According to PBEsol, Ag2SrBaGe6 (#38) has a density of states within about 0.4 eV of the Fermi level of 0.284 states/eV per atom, a highest zone-centre vibration of the computed cell of 210.0 cm⁻¹ and an energy of mixing from SrAgGe3 and BaAgGe3 in the I4mm structure of 0.971 meV/atom.

At the PBEsol level, In5N2PSb2 (#44) shows a density of states within about 0.4 eV of the Fermi level of 0.240 states/eV per atom and a highest zone-centre vibration of the computed cell of 460.4 cm⁻¹.

According to r²SCAN+D3(BJ), MgI2 (P63mc) has a lowest optical phonon at the zone centre (negative if imaginary) of 17.05 cm⁻¹, a mean lattice thermal conductivity at 300 K of 2.632 W/(m K), a lattice thermal conductivity across the c axis at 300 K of 3.713 W/(m K) and a mean lattice thermal conductivity at 300 K with a single isotope of each element of 2.634 W/(m K).

According to PET-OMat-S (machine-learned potential), SbOF (#166) has a volume of 16.1 Å³ per atom. In experiments on SbOF (Pnma), the volume is 16.62 Å³/atom (diffraction).

According to CAM-B3LYP, AlZnAsS (#160) (at the lattice parameters of ZnAlPS) has a theoretical smallest direct gap of 5.185 eV.

According to LAK, L10 CoPt (P4/mmm) (+1.2% uniaxial strain along [110]) has a net moment of 1.24 μB per atom. In experiments on unstrained CoPt (P4/mmm), the net moment is 1.2 μB/atom.

At the rMS-RPBEl level, AuLaSe2 (#12) ((001)-plane biaxial strain: -3%, cell clamped out of plane) shows a theoretical band gap of 1.44 eV.

According to PET-OMat-S (machine-learned potential), AgVZr (#129) has an energy of formation of -0.01 eV per atom.

At the LDA level, TaGaSrO5 (#15) shows a mean electron mass of 0.67 electron masses.

According to AM05+U, CuAgBr6 (#149) (remark: doubtful: it relaxed to a cell whose proportions differ from the given one's by over 8%) has a volume of 24.4 Å³ per atom.

According to PBEsol, Zn2CdMgBa2Se6 (#12) (+1.6% (010) biaxial strain) (remark: without LO-TO splitting) has a top optical phonon of 235 cm⁻¹.

According to TASK, BiLi2K (#59) has a hole mass (harmonic mean over directions) of 0.390 m_e.

At the HSE06 level, Co2Ca2BSi (#71) (-2% (100) biaxial strain) (remark: doubtful) shows an energy relative to the unstrained cell of 7.665 meV/atom.

According to mTASK, Cs2Pt3Te4 (Fmmm) has a hole mass (harmonic mean over directions) of 1.001 m_e.

According to r²SCAN, Zn2MgS2Te (#44) (ε_[100] = -1.6%, uniaxial) has a longest distance from S to its first shell of neighbours of 2.453 Å and a mean transverse strain of 0.441 %.

At the rev-vdW-DF2 level, InS (#160) shows a theoretical band gap of 0.58 eV. In the lab, InS (β, orthorhombic, Pnnm) shows a band gap of 2.07 eV (indirect).